{"compound": "tetragonal C4Hf3Mo", "space_group": "#139", "method": "HSE", "formation energy [eV/atom]": -0.7}
{"compound": "rhombohedral RhSn", "space_group": "#166", "method": "BEEF-vdW", "near-Fermi-level density of states (DOS, window half-width ≈ 0.2 eV) [states/eV per atom]": 0.475, "average electron speed at the Fermi level [10⁵ m/s]": 6.888, "E − E(P213) [meV/atom]": 173.8}
{"compound": "Pb2SeBr2", "space_group": "R-3m", "system": "-3.6% uniaxial strain along [1-100]", "method": "rev-vdW-DF2", "volume per atom [A^3/atom]": 32}
{"compound": "triclinic C14H14Cl2CdN2O", "space_group": "#2", "method": "rVV10", "remark": "doubtful", "electron effective mass [m_e]": 2.96}
{"compound": "cubic Ag3La3Sb4", "space_group": "#220", "system": "constrained to the La3Au3Sb4 lattice", "method": "HSE", "calculated min. direct gap [eV]": 0.915}
{"compound": "Pd2AgCu2In", "space_group": "P-6m2", "system": "at 4 GPa", "method": "r²SCAN", "near-Fermi-level density of states (DOS, window half-width ≈ 0.2 eV) [states/eV per atom]": 0.337}
{"compound": "Sc4RhCu2In", "space_group": "R-3m", "method": "PET-OMat-S (machine-learned potential)", "formation energy [eV/atom]": -0.5}
{"compound": "triclinic C12H12F12", "space_group": "#2", "method": "r²SCAN+rVV10", "electron effective mass [m_e]": 2.20}
{"compound": "tetragonal CuHfZr2", "space_group": "#123", "method": "RPA@PBEsol", "remark": "doubtful: it includes the strain energy of another functional's geometry", "formation energy [eV/atom]": -0.1}
{"compound": "WMnFeZn", "space_group": "F-43m", "method": "MACE-MPA-0 (machine-learned potential)", "polycrystalline shear modulus in the Voigt-Reuss-Hill approximation [GPa]": 63.85, "modulus of elasticity (Hill average) [GPa]": 173.0, "c11 [GPa]": 238.9, "c12 [GPa]": 179.2, "c44 [GPa]": 105.6, "polycrystalline Poisson's ratio ν (Hill average)": 0.355}
{"compound": "triclinic C4H5IN2O", "space_group": "#2", "system": "-4.5% equibiaxial strain in (010)", "method": "rVV10", "remark": "doubtful", "electron effective mass [m_e]": 1.26}
{"compound": "tetragonal mercury monoxide", "method": "OFR2", "volume per atom [A^3/atom]": 14, "measured": "HgO (Imm2): volume 16.13 Å³/atom (diffraction)"}
{"compound": "TaPd2Au", "space_group": "I4/mmm", "system": "on the lattice of TaPd2Cu", "method": "HSE", "c13 [GPa]": 272.9, "c33 [GPa]": 440.4, "c44 [GPa]": 157.8, "polycrystalline Poisson's ratio ν (Hill average)": 0.350, "longitudinal wave velocity of the polycrystalline aggregate [km/s]": 5.272, "transverse elastic wave velocity in the polycrystal [km/s]": 2.534}
{"compound": "Tl-2212 (Ba2CaCu2O8Tl2)", "system": "external pressure of 16 GPa", "method": "r²SCAN", "near-Fermi-level density of states (DOS, window half-width ≈ 0.4 eV) [states/eV per atom]": 0.145}
{"compound": "InB2N3", "space_group": "P63/m", "method": "DFT-LDA", "calculated energy band gap [eV]": 1.9}
{"compound": "monoclinic C5H5F3GaN", "space_group": "#14", "method": "rVV10", "volume per atom [A^3/atom]": 11}
{"compound": "MgLa3S", "space_group": "Pmmm", "method": "HSE", "remark": "without LO-TO splitting", "highest Γ-point phonon frequency [cm⁻¹]": 330}
{"compound": "hexagonal AsIn2Sn", "space_group": "#194", "method": "r²SCAN", "density [g cm⁻³]": 6.815, "mean distance to the closest neighbouring atom [Å]": 2.892, "cell length a [Å]": 3.983, "c lattice constant [Å]": 15.01, "average As-site bond length (6 nearest neighbors) [Å]": 2.809}
{"compound": "rutile-type zirconium(IV) oxide", "method": "HSE", "calculated min. direct gap [eV]": 5.284, "E − E(Pbcn) [meV/atom]": 15.43, "measured": "ZrO2 (monoclinic, P21/c): smallest direct gap 5.3 eV (electron energy loss spectroscopy)"}
{"compound": "hexagonal AlInS3", "space_group": "#194", "system": "+2% (10-10) biaxial strain, out-of-plane dimension fixed", "method": "GGA-PBEsol", "remark": "without LO-TO splitting", "highest Γ-point phonon frequency [cm⁻¹]": 430}
{"compound": "orthorhombic MoNiPtV", "space_group": "#47", "method": "WC", "near-Fermi-level density of states (DOS, window half-width ≈ 0.2 eV) [states/eV per atom]": 0.922, "average electron speed at the Fermi level [10⁵ m/s]": 3.190}
{"compound": "rhombohedral Co3FeSc2", "space_group": "#166", "method": "GGA-PBEsol", "K0 [GPa]": 113}
{"compound": "tetragonal AgCLa", "space_group": "#129", "method": "MACE-MPA-0 (machine-learned potential)", "remark": "without LO-TO splitting", "highest Γ-point phonon frequency [cm⁻¹]": 448}
{"compound": "CaLa2Nb2O9", "space_group": "I4/mmm", "method": "GGA-PBEsol", "remark": "doubtful", "harmonic mean of the directional hole effective masses [m_e]": 2.524}